## rhombohedral Ga5Al2P3Sb4 in R3m
PBE0 results
computed minimum direct band gap: 0.767 eV

## cubic Si3Ge5 in P-43m
hybrid DFT (HSE06) results
remark: doubtful: it includes the strain energy of another functional's geometry
E_form: 0.01 eV/atom

## cubic Ni3SnN in Pm-3m, ε_biax = +1.5% in the (111) plane
DFT (PBEsol) results
remark: without LO-TO splitting
maximum zone-center phonon frequency (no LO-TO splitting): 493 cm⁻¹

## monoclinic Mg2TaN3 in C2/m
PET-MAD-S 1.6+D3(BJ) (machine-learned potential) results
B0: 193 GPa

## orthorhombic In3Ga3NPSb4 in Pmm2
DFT (PBEsol) results
E_form: 0.00 eV/atom

## Ta2O5 in Pmmn
GAM results
average volume per atom: 14.2 Å³ per atom
measured: Ta2O5 (Pmmm): volume 12.73 Å³/atom (diffraction)

## orthorhombic Nb4Pt in Fmmm
MS-PBEl results
density of states within about 0.2 eV of the Fermi energy: 1.024 states/eV per atom

## cubic Ba2AlNbO6 in Fm-3m, under 6 GPa
HISS+SOC results
computed minimum direct band gap: 5.253 eV

## monoclinic Hf3Se4Te2 in C2/m, ε_biax = -3% in the (100) plane
DFT (LDA) results
density of states within about 0.2 eV of the Fermi energy: 0.184 states/eV per atom

## trigonal SrSc2TiO6 in P-3m1
DFT (PBEsol) results
average volume per atom: 12.8 Å³ per atom

## YAl in Pm-3m
BEEF-vdW results
average volume per atom: 23.3 Å³ per atom

## cubic BaSrAuSb in F-43m
DFT (LDA) results
E_form: -0.93 eV/atom

## tetragonal Cs2RbTlCl4 in I4/mmm, ε_[001] = +1%, uniaxial
DFT (PBEsol) results
strain energy per atom: 0.324 meV atom⁻¹
applied uniaxial stress (σ > 0 for tension): 0.331 GPa

## trigonal BaMg2S3 in P-3m1
DFT (PBEsol) results
hole conductivity effective mass (directional harmonic mean): 0.429 m_e
Hill shear modulus: 33.82 GPa
E_Hill: 86.01 GPa
second-order elastic constant C11: 97.45 GPa
second-order elastic constant C12: 42.81 GPa

## tetragonal K2GeCl6 in I4/m
DFT (PBEsol) results
remark: without LO-TO splitting
maximum zone-center phonon frequency (no LO-TO splitting): 306 cm⁻¹

## InGa2P3 in I-4m2, -2.4% biaxial strain in the (001) plane
MS2 results
computed E_gap: 1.61 eV

## Ba4BiSb3O10 in P1
hybrid DFT (HSE06) results
electron effective mass: 1.01 m_e

## IrCu7 in P4/mmm
HSE12 results
computed E_gap: 0.00 eV

## CsCl-type RuGa
DFT (PBEsol) results
B0: 227 GPa

## monoclinic CoTe5 in P2/m, under 3 GPa
BEEF-vdW results
average volume per atom: 27.6 Å³ per atom

## tetragonal CuGeP2 in I-42d, ε_biax = -1% in the (001) plane
DFT (PBEsol) results
remark: without LO-TO splitting
maximum zone-center phonon frequency (no LO-TO splitting): 360 cm⁻¹

## orthorhombic Ba2CuO3 in Immm
PET-MAD-S 1.6 (machine-learned potential) results
average volume per atom: 17.0 Å³ per atom

## orthorhombic VRuPtAu in Pmmm
DFT (LDA) results
remark: doubtful: it includes the strain energy of another functional's geometry
E_mix (ref. VRuPt2 and VRuAu2, both P4/mmm): 54.47 meV atom⁻¹

## orthorhombic Ta2VCo in Immm
MACE-MPA-0 (machine-learned potential) results
average volume per atom: 14.9 Å³ per atom